zincblende CdS (F4̄3m, cubic), +2% axial strain in the [001] direction by DFT-r2SCAN (remark: without LO-TO splitting) -> highest zone-center phonon 231 cm⁻¹; vs measured: CdS (F-43m): highest zone-centre phonon 246 cm⁻¹ (film, 4.1 nm, 100 K, in situ resonant Raman)
NbRuAs (F4̄3m, cubic), constrained to the NbRuSb lattice by DFT-PBEsol (remark: without LO-TO splitting) -> highest zone-center phonon 195 cm⁻¹
VNi₂Zn (P4/mmm, tetragonal) by DFT-r2SCAN (remark: without LO-TO splitting) -> highest zone-center phonon 304 cm⁻¹
CdSnAsSb (R3m, rhombohedral) by BLYP (remark: without LO-TO splitting) -> highest zone-center phonon 197 cm⁻¹
Zr2VMoGa2 (P-4m2) by PET-OMat-S (machine-learned potential) (remark: without LO-TO splitting) -> highest zone-center phonon 250 cm⁻¹
ordered Rb₀.₅K₀.₅ZnP (P3̄m1, trigonal) by DFT-PBEsol (remark: without LO-TO splitting) -> highest zone-center phonon 325 cm⁻¹
SrSF (C2/m, monoclinic) by PET-MAD-S 1.6 (machine-learned potential) (remark: without LO-TO splitting) -> highest zone-center phonon 486 cm⁻¹
antiperovskite Mg₃NBi, pressure: 20 GPa by DFT-PBEsol (remark: without LO-TO splitting) -> highest zone-center phonon 599 cm⁻¹